Computed values

We ran SevenNet-0 (machine-learned potential) on monoclinic W2Co3Cu2Ni (space group C2, no. 5) and found that its V/N is 12.3 Å^3/atom. We ran DFT-LDA on the (100) tetragonal Ta4CoSi surface (space group I422, no. 97) (12.2-Å-thick slab) and found that its WF is 3.91 eV. When the (100) surface of Cd5Se3Te2 (space group I-4m2) (4.4 Å film) is calculated with DFT-LDA, the valence band maximum below the vacuum level is 5.65 eV. We ran DFT (PBEsol) on the (010) surface of ScGaN2 (space group C2/m) (6.2 Å film) (remark: doubtful: the cells may differ in a second way, such as a distortion that only some of them made, so their differences needn't come from the stated change) and found that its valence band maximum below the vacuum level is 4.14 eV. When a neutral Zn-on-La antisite defect (site 1 of 2) in monoclinic La3Ag3Zn8 (space group C2/m, no. 12) (28-atom supercell, referenced to the pure elements) is calculated with DFT (PBEsol), the defect formation enthalpy ΔHf is 2.08 eV. When the (11-20) rhombohedral YRh2PdGa4 surface (space group R-3m, no. 166) (4.2-Å-thick slab) is calculated with r2SCAN meta-GGA, the γ_surf is 1.38 J/m². We ran HISS on orthorhombic Zr3Ni4Si4 (space group Immm, no. 71) and found that its electronic DOS in a window of about ±0.4 eV centered on the Fermi energy is 0.245 states/eV per atom. When the (100) orthorhombic LaSeCl surface (space group Pnma, no. 62) (11.3-Å-thick slab) is calculated with HISS, the calculated minimum direct energy gap is 2.584 eV. We ran HSE06 hybrid DFT on orthorhombic MgRhIn2 (space group Cmcm, no. 63) and found that its calculated band-gap energy is 0.00 eV. We ran HISS on the (10-10) surface of K5CuSb2 (space group R-3m) (6.8 Å film) (remark: doubtful) and found that its WF is 2.47 eV. In experiments on USb (NaCl type, Fm-3m), the ordered moment is 2.8 μB (for U). When B2 USb is calculated with r2SCAN meta-GGA, the electronic DOS in a window of about ±0.4 eV centered on the Fermi energy is 1.089 states/eV per atom, the DOS spin polarization near EF is 77.79 % and the maximum spin magnetic moment on a single atom is 2.717 μ_B. When Cd substituting for Hg in HgP2 (space group Pna21) (6.25% Cd) is calculated with HISS (remark: doubtful: the k-points may have missed a band edge, or a crossing of bands), the calculated largest Eg near the Fermi energy is 2.378 eV and the calculated HOMO-LUMO energy gap ΔEHL is 2.378 eV. When a Hg dopant on an In site (4-fold site) in monoclinic ordered In1.5Al0.5Se3 (space group Cm, no. 8) (site fraction 1/12) is calculated with DD-RSH-CAM, the maximum spin magnetic moment on a single atom is 0.186 μ_B. We ran r2SCAN meta-GGA on rhombohedral Cd5Hg3S4Se4 (space group R3m, no. 160) and found that its unit-cell parameter a is 4.257 Å and its c is 83.55 Å. When rhombohedral Zn2HfSiO6 (space group R3, no. 146) is calculated with HSE06 hybrid DFT, the calculated band-gap energy is 5.35 eV. When the (100) monoclinic AuAg4In surface (space group C2/m, no. 12) (8.7-Å-thick slab) is calculated with r2SCAN+SOC, the electronic DOS in a window of about ±0.2 eV centered on the Fermi energy is 0.272 states/eV per atom. When the (010) orthorhombic Au4Al surface (space group Cmmm, no. 65) (4.9-Å-thick slab) is calculated with r2SCAN meta-GGA, the electronic DOS in a window of about ±0.2 eV centered on the Fermi energy is 0.291 states/eV per atom. When rhombohedral Pd3NiSb8 (space group R-3, no. 148) is calculated with HSE06 hybrid DFT (remark: doubtful: it includes the strain energy of another functional's geometry), the enthalpy of formation is -0.39 eV atom⁻¹. We ran HSE06 hybrid DFT on the neutral Ni vacancy (8-fold site) in orthorhombic LaNi3Cu (space group Imma, no. 74) (30-atom supercell, referenced to the pure elements) (remark: doubtful: it includes the strain energy of another functional's geometry) and found that its defect formation enthalpy ΔHf is 0.54 eV. When the (110) surface of Cu2SiO3 (space group Cmc21) (14.0 Å film) is calculated with LAK (remark: doubtful: it includes the strain energy of another functional's geometry), the γ_surf is 0.64 J/m². We ran DFT (PBEsol) on Ti3VMo4Pd4 (space group I4mm) and found that its electronic DOS in a window of about ±0.4 eV centered on the Fermi energy is 0.670 states/eV per atom, its isotropic shear modulus μ (Hill approximation) is 83.45 GPa, its Young's modulus (Voigt–Reuss–Hill average) is 220.7 GPa, its highest Γ-point phonon frequency of the simulation cell is 280.0 1/cm, its mixing energy relative to VMoPd and TiMoPd in the P4/nmm structure is -1.772 meV atom⁻¹ and its ν_VRH is 0.322. When the (100) orthorhombic W5Ag surface (space group Cmmm, no. 65) (9.1-Å-thick slab) is calculated with HISS, the electronic DOS in a window of about ±0.2 eV centered on the Fermi energy is 0.637 states/eV per atom. We ran r2SCAN meta-GGA on Te substituting for Se (2-fold site) in a sheet of WSnS2Se2 (25% Te) (remark: doubtful) and found that its WF is 5.81 eV. We ran DFT (PBEsol) on the (100) surface of FePd2Ni6 (space group C2/m) (10.2 Å film) and found that its γ_surf is 2.73 J/m². When Cr substituting for Fe in Sc2Fe3Ir (space group P63/mmc) (1 in 18) is calculated with r2SCAN+rVV10 (remark: doubtful: the run may have ended in a false, metastable or unconverged electronic or spin state), the electronic DOS in a window of about ±0.4 eV centered on the Fermi energy is 0.859 states/eV per atom, the DOS spin polarization near EF is 1.42 %, the net spin magnetic moment per cell is 1.262 μ_B and the maximum spin magnetic moment on a single atom is 2.784 μ_B. When the (010) orthorhombic Hf5Ga surface (space group Cmmm, no. 65) (13.1-Å-thick slab) is calculated with r2SCAN meta-GGA, the γ_surf is 2.07 J/m². When NbAu2Zn3 (space group P4/mmm) is calculated with DFT (PBEsol), the calculated band-gap energy is 0.00 eV. We ran r2SCAN meta-GGA on the neutral N vacancy (site 1 of 3) in monoclinic AlB3N3As (space group Pm, no. 6) (calculated in a cell of 32 atoms) (remark: doubtful: the result may have an error that comes from the set-up or the analysis) and found that its avg. 1NN radial relaxation around the defect (+ outward, − inward) is -0.150 Å. When Li substituting for Si (next to 1 C) in Ge5Si2C9 (space group Pm) (25% Li) is calculated with DFT (PBEsol), the unit-cell parameter a is 5.988 Å, the cell length b is 2.810 Å, the c is 11.07 Å, the avg. dopant–NN distance is 1.945 Å and the ΔV/V (per-atom volumes) is 0.040 %. When an In dopant on a Si site in tetragonal CdSiAs2 (space group P-4m2, no. 115) (site fraction 1/8) is calculated with DFT-LDA, the electronic DOS in a window of about ±0.4 eV centered on the Fermi energy is 0.260 states/eV per atom. Experiment gives NaAlI4 (Pnma) a volume of 41.29 Å³/atom (diffraction). When tetragonal NaAlI4 (space group I-4, no. 82) is calculated with PET-OMAD-S (machine-learned potential) (remark: doubtful: it relaxed to a cell whose proportions differ from the given one's by over 8%), the V/N is 45.3 Å^3/atom. When a Pt dopant on an Ir site (11-fold site) in rhombohedral Mg2Ta2Ir3 (space group R-3m, no. 166) (site fraction 1/12) is calculated with DFT (PBEsol), the electronic DOS in a window of about ±0.4 eV centered on the Fermi energy is 0.396 states/eV per atom.